Computed values

Calculations on K$_{2}$TaBiO$_{6}$ in P4/mmm, No. 123 with DFT (LDA) (remark: doubtful: it includes the strain energy of another functional's geometry) yield a formation energy of -2.20 eV atom⁻¹.
With DFT-PBE, we obtain for delta′-NbN in P63/mmc (started as NiAs type) a transverse wave speed c$_{T}$ in a polycrystalline solid of 4.718 km/s and a θ$_{D}$^el of 703.0 K. Measurements on NbN (hexagonal epsilon-NbN, P63/mmc) find a transverse speed of sound of 4.91 km/s (ceramic, 300 K, ultrasonic interferometry) and a Debye temperature of 738 K (ceramic, 300 K, from elastic constants, ultrasonic interferometry).
With PET-OMat-S (machine-learned potential), we obtain for SnSSe in R3m, No. 160 an atomic volume of 26.1 Å^3/atom.
Calculations on ZnCdAsCl in P-6m2, No. 187 with PW91 yield a formation energy of -0.30 eV atom⁻¹.
Calculations on ScGaO$_{3}$ in R32, No. 155 (R32 ordering, 12% unlike pairs) with DFT-HSE06 yield a theoretical electronic band gap of 5.60 eV.
Calculations on rocksalt MgTe (biaxially strained by +1% in the (001) plane) with DFT-PBE yield an atomic volume of 27.9 Å^3/atom. In experiments on unstrained MgTe (P63mc), the volume is 33.00 Å³/atom (diffraction).
Calculations on AuSbTe2 in P3m1 with DFT-PBEsol yield an atomic volume of 34.6 Å^3/atom.
With PET-OMAD-S (machine-learned potential), we obtain for ReCu in P4/mmm a formation energy of 0.36 eV atom⁻¹.